DFT (LDA) predicts that Ga$_3$PAs$_2$ (Cc, #9) (under biaxial strain of +2.25% in the (010) plane) has a volume of 22 Å³/atom.
MACE-MPA-0+D3(BJ) (machine-learned potential) gives Ga$_3$P$_2$As (I$\bar{4}$m2, #119) a volume of 21 Å³/atom.
GFN1-xTB (tight binding) predicts that gallium aluminum nitride (Ga$_3$AlN$_4$) (Cm, #8) (under uniaxial strain of -2.4% in the [001] direction) has a volume of 13 Å³/atom.
TPSS predicts that mercury zinc sulfide (HgZnS$_2$) (P3m1, #156) has a volume of 23 Å³/atom.
DFT-PBE predicts that yttrium iron aluminum oxide (Y$_2$FeAlO$_6$) (Fm$\bar{3}$m, #225) has a volume of 10 Å³/atom.
DFT-PBEsol predicts that sodium manganese oxide (NaMnO$_2$) (P$\bar{1}$, #2) (under biaxial strain of -2% in the (001) plane) has a volume of 10 Å³/atom. Experiment gives unstrained NaMnO2 (C2/m) a volume of 10.70 Å³/atom (diffraction).
r2SCAN+D3(BJ) gives cadmium tin oxide (CdSn$_5$O$_6$) (Pm, #6) (under 2.5 GPa pressure) a volume of 16 Å³/atom.
GFN1-xTB (tight binding) predicts that WMoS4 (Pmma) (at 2 GPa) has a volume of 17 Å³/atom.
DFT-PBEsol predicts that RbLaOSe (Pmm2) has a volume of 31 Å³/atom.
AM05 gives β-tridymite SiO$_2$ (P6$_3$/mmc, #194) a volume of 17 Å³/atom. Measurements on it find a volume of 15.23 Å³/atom (diffraction).
GFN1-xTB (tight binding) predicts that SiSn (Cm, #8) (under biaxial strain of -1% in the (001) plane) has a volume of 27 Å³/atom.
PET-OMAD-S (machine-learned potential) gives InGa intermetallic (Aem2, #39) a volume of 24 Å³/atom.
DFT-r2SCAN predicts that lead hafnium zirconium oxide (Pb$_2$HfZrO$_6$) (P4/mmm, #123) has a volume of 14 Å³/atom.
Stillinger-Weber (force field) gives zinc telluride (ZnTe) (P6$_3$mc, #186) a volume of 28 Å³/atom. In the lab, ZnTe (F-43m) shows a volume of 28.22 Å³/atom (diffraction).
PBE+D3 predicts that copper oxide (Cu$_2$O) (Pn$\bar{3}$m, #224) (under uniaxial strain of -1.5% in the [111] direction) has a volume of 13 Å³/atom. Measurements on unstrained Cu2O (Pn-3m) find a volume of 12.97 Å³/atom (diffraction).
DFT-r2SCAN predicts that Heusler VMn$_2$Al (Fm$\bar{3}$m, #225) (remark: doubtful) has a volume of 14 Å³/atom.